Simulation summary

| crystal | space group | functional | remark | result | experimental value |
|---|---|---|---|---|---|
| RbHg5Cl11 | C2/m | HSE06 | - | calculated band gap 3.9 eV | - |
| Sr2Co2O5 | Ima2 | r2SCAN+U+rVV10 | the magnetic order is undecided | maximum local magnetic moment 2.70 μ_B; μ_0M_s 0.16 T; Fermi-level spin polarization magnitude 79 %; E(lowest non-FM order) − E(FM) -27 meV per magnetic atom | ordered moment 3.12 μB (for Co, give or take 0.13, the larger of two, on the octahedral site, at 10 K, by neutron diffraction, on a powder) |